Simulation summary

MACE-MPA-0 (machine-learned potential) run on Fe₃CoB₂ (Fmm2), uniaxially strained by +1.6% along [010] finished: energy relative to the unstrained structure = 2.539 meV atom⁻¹, uniaxial stress σ (positive in tension) = 5.620 GPa
revPBE run on Pt2Ge (P63/mmc) finished: average DOS within approximately ±0.2 eV of the Fermi level = 0.519 states/eV per atom
r2SCAN meta-GGA run on ordered HgSe₀.₂₅Te₀.₇₅ (P-4m2) finished: elastic modulus C44 = 18.59 GPa, ν (Hill average) = 0.361, v_L (polycrystal) = 2.783 km s⁻¹, S-wave velocity of the polycrystalline material = 1.297 km s⁻¹, Debye temperature derived from elastic moduli = 134.2 K
r2SCAN+rVV10 run on SnSe (P42/mmc), on the lattice of PtSe (remark: doubtful) finished: average DOS within approximately ±0.2 eV of the Fermi level = 0.474 states/eV per atom
DFT (PBEsol) run on GaBP₂ (P3m1) (remark: doubtful: the gap is so narrow that the bands may be inverted) finished: reciprocal of the direction-averaged inverse hole effective mass = 0.320 m0
WC run on Sc₂InYN₄ (P2/m) finished: CBM effective mass = 0.28 m0
DFT (PBE) run on cinnabar CdTe (P3121) finished: enthalpy of formation = -0.32 eV/atom [measured: CdTe (zincblende, F-43m): formation enthalpy -100 kJ/mol]
r2SCAN+D3(BJ) run on BiSbSe₃ (Cm), external pressure of 1.5 GPa finished: calculated energy gap = 0.19 eV
r2SCAN meta-GGA run on Ta (Im-3m) finished: volume = 18.1 Å³/atom [measured: volume 18.06 Å³/atom (diffraction)]
MACE-MPA-0 (machine-learned potential) run on Ni₂CoSn (F-43m) (remark: not the ground state; without LO-TO splitting) finished: highest optical phonon frequency at Γ = 207 cm^-1
SevenNet-0 (machine-learned potential) run on orthorhombic ZnSb finished: volume = 25.3 Å³/atom [measured: volume 24.41 Å³/atom (diffraction)]
DFT (PBEsol) run on LiSrGaP₂ (I-4m2), uniaxially strained by +1% along [110] finished: cell parameter a = 3.902 Å, lattice constant c = 12.68 Å, density = 3.890 g/cm3, nearest-neighbor distance averaged over all atoms = 2.602 Å, minimum first-shell distance around Sr = 3.222 Å, longest Sr–X distance (X = first-shell neighbor) = 3.254 Å
r2SCAN+D3(BJ) run on SnSSe (P6₃mc), external pressure of 1 GPa finished: average DOS within approximately ±0.2 eV of the Fermi level = 0.277 states/eV per atom
LAK run on Mo3Sn (P63/mmc) finished: average DOS within approximately ±0.2 eV of the Fermi level = 0.474 states/eV per atom
DFT (PBE) run on ordered Hf₀.₅Ti₀.₅VO₄ (Pm), under biaxial strain of +2.4% in the (010) plane finished: magnetic moment per atom = 0.17 Bohr magnetons per atom
PBE+D2 run on Mn2STe (P-6m2), +3.6% shear strain between [11-20] and [0001] (remark: doubtful) finished: average DOS within approximately ±0.2 eV of the Fermi level = 0.128 states/eV per atom
DFT (PBEsol) run on SrPbHfTiO₆ (Pm), external pressure of 6 GPa finished: calculated energy gap = 2.17 eV
DFT (PBE) run on tetragonal NbRu finished: average DOS within approximately ±0.2 eV of the Fermi level = 1.216 states/eV per atom, average v_F = 4.441 10⁵ m/s
PBE0@PBE run on ordered LiTa₀.₅Nb₀.₅O₃ (C2), uniaxially strained by +2% along [010] finished: calculated lowest direct bandgap = 6.548 eV
DFT (PBE) run on ordered SrHf₀.₅Ti₀.₅O₃ (Amm2), under biaxial strain of -2.4% in the (001) plane (remark: doubtful) finished: reciprocal of the direction-averaged inverse hole effective mass = 1.453 m0
rigid-ion Morse (force field) run on Li₈SnO₆ (R-3), under biaxial strain of -2% in the (10-10) plane finished: energy relative to the unstrained structure = 4.158 meV atom⁻¹, average in-plane stress (tensile positive) = -3.727 GPa
PBE0@PBE run on ordered Cd₀.₅Hg₀.₅S (Pmm2), under biaxial strain of -3% in the (100) plane finished: calculated energy gap = 1.67 eV
GLLB-SC run on ordered W₀.₅Mo₀.₅Te₂ (P-6m2) finished: CBM effective mass = 0.47 m0
r2SCAN meta-GGA run on Sc3C2Cl (P-3m1) finished: cell parameter a = 3.401 Å, lattice constant c = 9.041 Å, density = 3.563 g/cm3, nearest-neighbor distance averaged over all atoms = 2.354 Å